Computed values

Task: estimate the PET-OMAD-S (machine-learned potential) result for orthorhombic Ba2Y2AsP (Imma, no. 74).
Answer: volume 35.4 Å³/atom

Task: estimate the PET-OMat-S (machine-learned potential) result for GeSi3 (Cc) (-3% uniaxial strain along [100]).
Answer: volume 18.9 Å³/atom

Q: What does MACE-MPA-0 (machine-learned potential) give for hexagonal HfPdZn4 intermetallic (P6/mmm, no. 191)?
A: The volume is 15.6 Å³/atom.

Q: What does r²SCAN give for tetragonal strontium titanium gallium nitride Sr2TiGaN (P4/mmm, no. 123)?
A: The volume is 23.7 Å³/atom.

Q: What does optB88-vdW give for rhombohedral calcium iridium gallium silicide CaIrGaSi (R3m, no. 160)?
A: The volume is 20.0 Å³/atom.

Task: estimate the CHGNet 0.3.0+D3(BJ) (machine-learned potential) result for N (P42/mnm) (at 2 GPa).
Answer: volume 15.9 Å³/atom

As measured, C (R-3m) has a volume of 8.74 Å³/atom (diffraction).
Task: estimate the GFN1-xTB (tight binding) result for rhombohedral graphite (C) (R-3m, no. 166).
Answer: volume 8.6 Å³/atom

Q: What does HISS give for rhombohedral Hg2Cd3S4Se (R3m, no. 160) (+3% biaxial strain in the (0001) plane)?
A: The volume is 26.7 Å³/atom.